DFT results

- InGa3Al2As6 in P3m1, neutral As vacancy (site 4 of 6), 36-atom cell, from the pure elements: SevenNet-l3i5 (machine-learned potential) defect formation energy 2.67 eV
- Na2Ti3Cl8 in R3m: r²SCAN lattice parameter a 6.891 angstrom, c-axis lattice parameter 20.31 angstrom [expt.: a = 6.991, c = 20.311 Å (diffraction)]
- cubic perovskite BaRuO3 in Pm-3m: GGA-PBE DOS near EF (about ±0.4 eV) 0.631 states/eV per atom, degree of spin polarisation around EF -0.61 %, largest on-site spin moment 0.949 μ_B
- ordered PtIn1.5Ga0.5 in P-4m2, tetragonal, neutral In-site vacancy (V(In)) (site 2 of 3), periodic cell with 24 atoms: GGA-PBE DOS near EF (about ±0.4 eV) 0.419 states/eV per atom